Computed values

Within OFR2, ErSi (erbium monosilicide) [Cmcm] is found to have a volume of 20.5 Å³ per atom. In the lab, ErSi (Cmcm) shows a volume of 20.52 Å³/atom (diffraction).
α-tin selenide [Pnma] was studied in r2SCAN meta-GGA (remark: of the electrons alone, at long wavelengths), where its refractive index equals 3.64 and its birefringence equals 0.198. Measurements on it find a refractive index of 3.8 (at 589 nm).
magnetoplumbite-type barium hexaferrite was studied in r²SCAN+D4 (remark: with PBEsol+U's ε∞), where its highest phonon at Γ with LO-TO splitting equals 692 cm⁻¹.
BaGd2CuO5 [Pnma] was studied in PBE+D3, where its formation energy equals -2.71 eV per atom.
C14 Ru2Gd was studied in r²SCAN+rVV10, where its volume equals 17.7 Å³ per atom.
Mn2Nb [P6_3/mmc] was studied in PET-OMATPES (a learned potential that was trained on r²SCAN), at its own relaxed structure and not DFT's, where its volume equals 14.8 Å³ per atom.
Within HSE06 hybrid DFT, rock-salt yttrium antimonide [Fm-3m] is found to have a formation energy of -1.38 eV per atom. In the lab, it shows a formation enthalpy of -50 kcal/mol (NaCl type).
green phase CuDy2BaO5 was studied in PBE0, where its lattice constant a equals 12.140 Å, its lattice constant b equals 5.649 Å and its lattice constant c equals 7.152 Å. In experiments on it, a = 12.206, b = 5.673, c = 7.136 Å (diffraction, on the paper's own axes).
USi3 (uranium trisilicide) [Pm-3m] was studied in PET-OMat (a learned potential that was trained on PBE), at its own relaxed structure and not DFT's, where its volume equals 16.2 Å³ per atom. In the lab, it shows a volume of 16.44 Å³/atom (diffraction).
PbF2 [Fm-3m] was studied in HSEsol, where its computed least direct gap equals 5.74 eV. In the lab, it shows a band gap of 5.0 eV (cubic).
Within r²SCAN+D3, skutterudite Ru4EuSb12 is found to have a magnetic moment of 0.38 μB per atom. In the lab, it shows a saturation moment per atom of 0.4294 μB (1.8 K, magnetisation).
Within vdW-DF2, Th2Cu3K3S7 [Cmcm] is found to have a formation energy of -1.50 eV per atom.
beta-gallium(II) sulfide was studied in revPBE (remark: it relaxed far from the starting structure), where its formation energy equals -0.64 eV per atom. In the lab, it shows a formation enthalpy of -46.4 kcal/mol (298 K, combustion calorimetry).
tetragonal barium titanate was studied in r2SCAN meta-GGA, where its cohesive energy equals 6.44 eV per atom.
Hg3Tl2S4 [C2/c] was studied in r2SCAN meta-GGA, where its cohesive energy equals 2.23 eV per atom.
In4P6S18 [P2_1/c] was studied in revTPSS (remark: it relaxed far from the starting structure), where its computed least direct gap equals 1.86 eV.
hcp cadmium was studied in BEEF-vdW, where its volume equals 23.7 Å³ per atom. In the lab, Cd (P63/mmc) shows a volume of 21.59 Å³/atom (diffraction).
Within HSE06 with spin-orbit coupling, marcasite-type RuP2 [Pnnm] (on the r2SCAN structure) is found to have a computed band gap of 1.07 eV. When it is measured, the optical gap is 0.8 eV (single crystal, 298 K, contains 0.85 wt% Sn from flux, optical absorption edge).
Within r2SCAN meta-GGA, Pt2Er [Fd-3m] is found to have a lattice constant a of 7.599 Å. When it is measured, a = 7.575 Å (diffraction).
fcc iridium was studied in r²SCANh, where its elastic constant C33 equals 672 GPa, its elastic constant C44 equals 300 GPa and its elastic constant C66 equals 300 GPa. In the lab, it shows a C44 of 256 GPa (single crystal, 300 K).
Ca4PrO(BO3)3 (praseodymium calcium oxyborate) [Cm] was studied in r2SCAN meta-GGA, where its volume equals 12.8 Å³ per atom. Experimentally, it has a volume of 13.05 Å³/atom (296 K, diffraction).
Pb2V2O11Se2 [P-1] was studied in vdW-DF-cx, where its lattice constant a equals 6.814 Å, its lattice constant b equals 7.157 Å, its lattice constant c equals 9.801 Å, its cell angle α equals 96.66 degrees, its cell angle β equals 93.11 degrees and its cell angle γ equals 95.43 degrees.
monoclinic ZrO2 [P21/c] was studied in r²SCAN+rVV10, where its lattice constant a equals 5.128 Å, its lattice constant b equals 5.233 Å, its lattice constant c equals 5.290 Å and its cell angle β equals 99.14 degrees. Measurements on ZrO2 (P21/c) find a = 5.148, b = 5.203, c = 5.316 Å (on the paper's own axes).
PrB6 [Pm-3m] was studied in r²SCAN+D4, where its formation energy equals -0.56 eV per atom.